DFT results

MACE-MPA-0 (machine-learned potential) run on Nb2VZn [No. 123] finished: E_f = 0.0 eV/atom
HSE06 hybrid DFT run on K2CaZn2Te4 [No. 12] finished: theoretical band gap E_g = 2.1 eV
CHGNet 0.3.0 (machine-learned potential) run on AuAgCl6 [R-3] finished: volume = 24 Å3/atom
r2SCAN meta-GGA run on RuPb2 [I4/mcm], at 4.5 GPa finished: volume = 21 Å3/atom
PBEsol+SOC run on LuMo5 [P4/mmm], +1% uniaxial strain along [100] finished: DOS within ~0.2 eV of E_F = 0.773 states/eV per atom
PET-MAD-S 1.6 (machine-learned potential) run on BaCaBiF [No. 129] finished: elastic stiffness coefficient c44 = 19.59 GPa, Poisson's ratio ν_H in the Hill approximation = 0.262, longitudinal sound speed in the polycrystalline material = 3.228 km s⁻¹, transverse sound velocity v_t of the polycrystalline aggregate = 1.833 km s⁻¹, Debye temperature (elastic) = 194.3 K
r2SCAN+rVV10 run on Mn3Sn [Pm-3m] (remark: not the ground state) finished: magnetization M = 2.8 μB per atom
r2SCAN+D3(BJ) run on KSnF3 [No. 11] (remark: doubtful: it includes the strain energy of another functional's geometry) finished: E_f = -2.7 eV/atom
r2SCAN meta-GGA run on ordered Al0.25Ga0.75Sb0.25As0.75 [No. 6] finished: lowest ω_opt(Γ) (< 0 if imaginary) = 49.34 cm⁻¹
PET-OMat-S (machine-learned potential) run on LaRh2PtB [No. 123] finished: lowest ω_opt(Γ) (< 0 if imaginary) = 69.70 cm⁻¹
HSE06 hybrid DFT run on Ag2MnGeS4 [No. 82] finished: theoretical band gap E_g = 2.3 eV
DFT (PBEsol) run on YRu2Ge2 [No. 139], on the lattice of CaRu2Ge2 finished: lowest ω_opt(Γ) (< 0 if imaginary) = 103.2 cm⁻¹, ρ_ph(300 K) in the ab plane = 29.68 μΩ cm, phonon-limited resistivity along the c axis at room temperature = 15.58 μΩ cm, electron-phonon coupling constant λ = 0.354, electronic mean free path at room temperature = 6.190 nm
LDA+SOC run on Fr2KH3 [I4/mmm] finished: conduction-band effective mass = 0.53 m0
AM05 run on MgBi2O6 [P42/mnm], +0.5% biaxial strain in the (001) plane finished: volume = 13 Å3/atom
HSE06 hybrid DFT run on HfNbC2 [No. 160] finished: DOS within ~0.2 eV of E_F = 0.403 states/eV per atom, Fermi-surface average of v_F = 3.928 10⁵ m/s, G_VRH = 126.5 GPa, E_VRH = 327.9 GPa, elastic stiffness coefficient c11 = 494.6 GPa, elastic stiffness coefficient c12 = 139.2 GPa
rMS-RPBEl run on AlBP2 [No. 115] finished: volume = 16 Å3/atom
HSE06 hybrid DFT run on ordered LiSe0.75S0.25 [No. 156], +3.6% shear strain between [0001] and [11-20] (remark: doubtful: two programs disagree under PBEsol) finished: shortest Li–neighbor distance in the first coordination shell = 2.496 Å, longest Li bond length in the first coordination shell = 2.883 Å
rSCAN run on Ta3Cu [No. 65] finished: DOS within ~0.2 eV of E_F = 0.849 states/eV per atom, Fermi-surface average of v_F = 4.262 10⁵ m/s
r2SCAN meta-GGA run on TaV2N3 [No. 123] finished: elastic stiffness coefficient c33 = 504.5 GPa, elastic stiffness coefficient c44 = 67.04 GPa, Poisson's ratio ν_H in the Hill approximation = 0.349, longitudinal sound speed in the polycrystalline material = 7.120 km s⁻¹, transverse sound velocity v_t of the polycrystalline aggregate = 3.428 km s⁻¹, Debye temperature (elastic) = 516.3 K
HSE06 hybrid DFT run on SnPb2O4 [P1] finished: theoretical band gap E_g = 2.9 eV
r2SCAN meta-GGA run on TiO [No. 189] finished: volume = 10 Å3/atom [experiment: TiO (Fm-3m): volume = 9.11 Å³/atom (diffraction)]
PET-OMat-S (machine-learned potential) run on In4GaAs2Bi3 [No. 160] finished: elastic stiffness coefficient c44 = 15.38 GPa, Poisson's ratio ν_H in the Hill approximation = 0.298, longitudinal sound speed in the polycrystalline material = 3.021 km s⁻¹, transverse sound velocity v_t of the polycrystalline aggregate = 1.619 km s⁻¹, Debye temperature (elastic) = 165.2 K
r2SCAN meta-GGA run on Y2TeSeF2 [No. 12] (remark: without LO-TO splitting) finished: highest optical phonon frequency at Γ = 433 cm⁻¹
SevenNet-0 (machine-learned potential) run on cubic perovskite CsYbCl3 finished: lowest ω_opt(Γ) (< 0 if imaginary) = 32.20 cm⁻¹